According to r²SCAN, L12 Mg3In (Pm-3m) has a shear modulus of elasticity of 24 GPa and an E of 60 GPa.
At the r2SCAN+rVV10 level, MgNb$_2$O$_4$ (Pmma, orthorhombic) shows a shear modulus of elasticity of 125 GPa and an E of 304 GPa.
At the r²SCAN level, MnCu$_7$ (Fm$\bar{3}$m, cubic) shows a shear modulus of elasticity of 57 GPa and an E of 151 GPa.
At the r²SCAN level, X2-LSO (C2/c, monoclinic) shows a shear modulus of elasticity of 68 GPa and an E of 169 GPa. Experiment gives Lu2SiO5 (C2/c) a shear modulus of 71 GPa (polycrystal, 295 K, impulse excitation) and a Young's modulus of 176 GPa (polycrystal, 295 K, impulse excitation).
According to r²SCAN, Ti$_2$Rh$_6$B (Fm$\bar{3}$m, cubic) has a shear modulus of elasticity of 121 GPa and an E of 313 GPa.
At the r²SCAN level, Al$_6$SiTe$_3$O$_{20}$ (Cmmm, orthorhombic) shows a shear modulus of elasticity of 152 GPa and an E of 374 GPa.
According to r2SCAN+rVV10, diphosphorus trisulfide (P$_2$S$_3$) (P2/c, monoclinic) has a shear modulus of elasticity of 10 GPa and an E of 25.6 GPa.
According to r2SCAN+U, NiHfO$_3$ (R3c, rhombohedral) has a shear modulus of elasticity of 85 GPa and an E of 223 GPa.
At the r2SCAN+rVV10 level, Al3Si10P3 (Pmm2) shows a shear modulus of elasticity of 60 GPa and an E of 149 GPa.
At the r²SCAN level, Mg$_6$TiO$_8$ (Fm$\bar{3}$m, cubic) shows a shear modulus of elasticity of 109 GPa and an E of 263 GPa.
At the r²SCAN level, Zr$_5$AlSi$_2$N (C2/c, monoclinic) shows a shear modulus of elasticity of 94 GPa and an E of 233 GPa.
At the r2SCAN+rVV10 level, Mg3CdSb8 (C222) shows a shear modulus of elasticity of 14 GPa and an E of 37 GPa.